vdW-DF-cx gives CaMnSe₃ (I4/m) (remark: not the ground state) a DOS within ~0.2 eV of E_F of 0.330 states/eV per atom and a maximum site-projected spin moment of 3.139 μ_B.
DFT (r2SCAN) gives Ta₂Nb₂AsP₃ (Pmm2) (+2.4% strain along [100], no Poisson relaxation) (remark: doubtful: the k-mesh, or the interpolation on it, may be too coarse) a DOS within ~0.2 eV of E_F of 0.111 states/eV per atom.
Measurements on Ni0.5Pt0.5 (alloy, Fm-3m) find an ordered moment of 0.28 μB (for Ni, magnetic diffuse neutron scattering). AM05 gives NiPt (R-3m) a DOS within ~0.2 eV of E_F of 1.556 states/eV per atom, a mean magnitude of the group velocity on the Fermi surface of 3.255 10⁵ m/s, a DOS spin polarization near E_F of -63.12 % and a maximum site-projected spin moment of 0.735 μ_B.
PBEsol+D3(BJ) predicts that LiAg2 (P-3m1) has a DOS within ~0.2 eV of E_F of 0.278 states/eV per atom and a mean magnitude of the group velocity on the Fermi surface of 11.24 10⁵ m/s.
SCAN gives ordered PbGe₀.₇₅Sn₀.₂₅ (R3m) a DOS within ~0.2 eV of E_F of 0.191 states/eV per atom.
DFT (PBE) gives HfNbO4 (P-4m2) a DOS within ~0.2 eV of E_F of 0.649 states/eV per atom.
DFT (PBE) predicts that LiMnBi₂ (P4/nmm) (remark: not the ground state) has a DOS within ~0.2 eV of E_F of 0.659 states/eV per atom, a DOS spin polarization near E_F of -21.53 % and a maximum site-projected spin moment of 3.794 μ_B.
DFT (PBEsol) predicts that Cu₂ZnSnO₄ (P3̄m1) (-0.8% isotropic strain within the (0001) plane) (remark: doubtful) has a DOS within ~0.2 eV of E_F of 0.450 states/eV per atom.
WC predicts that Pt6GaPb (P4/mmm) (+1.5% biaxial strain in the (100) plane, other dimensions held) has a DOS within ~0.2 eV of E_F of 0.530 states/eV per atom.
DFT (PBEsol) gives NiAs-type molybdenum mononitride (-0.8% isotropic strain within the (101̄0) plane) a DOS within ~0.2 eV of E_F of 0.457 states/eV per atom, a mean magnitude of the group velocity on the Fermi surface of 7.138 10⁵ m/s, a strain energy of 3.282 meV per atom and a mean in-plane stress σ_∥ (positive = tensile) of -6.557 GPa.
DFT (r2SCAN) predicts that HfScAuGa (F4̄3m) (in the unit cell of LuScAuGa) has a DOS within ~0.2 eV of E_F of 1.178 states/eV per atom and a mean magnitude of the group velocity on the Fermi surface of 2.297 10⁵ m/s.
DFT (LDA) predicts that Ag₄AsI (I4/mmm) has a DOS within ~0.2 eV of E_F of 0.366 states/eV per atom.
RPBE+D3 predicts that Li₂AuAgSn₂ (P6̄m2) (-1% isotropic strain within the (0001) plane) has a DOS within ~0.2 eV of E_F of 0.277 states/eV per atom, a strain energy of 2.116 meV per atom and a mean in-plane stress σ_∥ (positive = tensile) of -1.723 GPa.
PW91 gives a 2D form of Nb₂Mo₂S₅Se₃ a DOS within ~0.2 eV of E_F of 0.556 states/eV per atom.
DFT (PBE) predicts that FeCo₂Sn₃ (Cmmm) has a DOS within ~0.2 eV of E_F of 1.010 states/eV per atom, a DOS spin polarization near E_F of -58.72 % and a maximum site-projected spin moment of 1.437 μ_B.
DFT (PBE) gives NaYBi₆ (P4/mmm) (-3% isotropic strain within the (001) plane) a DOS within ~0.2 eV of E_F of 0.494 states/eV per atom.
DFT (r2SCAN) predicts that L10 NiCu (P4/mmm) (-2.4% biaxial strain in the (001) plane) (remark: doubtful) has a DOS within ~0.2 eV of E_F of 0.964 states/eV per atom.
revTPSS gives CaCuP (P63/mmc) (-3% uniaxial strain along [0001]) a DOS within ~0.2 eV of E_F of 0.116 states/eV per atom.
DFT (r2SCAN) gives hexagonal close-packed tin (under 4.5 GPa pressure) a DOS within ~0.2 eV of E_F of 0.458 states/eV per atom.
optB86b-vdW predicts that ordered Hf₀.₇₅Ti₀.₂₅B (Cmmm) (under 12 GPa pressure) has a DOS within ~0.2 eV of E_F of 0.493 states/eV per atom.
LAK gives Pd3In2 (R-3m) a DOS within ~0.2 eV of E_F of 0.392 states/eV per atom.
LDA (VWN) predicts that TaPtSe₂Te₂ (P2/m) (remark: doubtful: the average over energy may be far from the value at the Fermi level itself, and can even change the other way) has a DOS within ~0.2 eV of E_F of 0.613 states/eV per atom.
GFN1-xTB (tight binding) predicts that SnC8Si (Cm) has a DOS within ~0.2 eV of E_F of 0.119 states/eV per atom, a Voigt–Reuss–Hill shear modulus of 193.0 GPa and a Young's modulus (Voigt–Reuss–Hill average) of 483.0 GPa.
PBE+D3(BJ) predicts that Au (Im-3m) (remark: doubtful) has a DOS within ~0.2 eV of E_F of 0.282 states/eV per atom.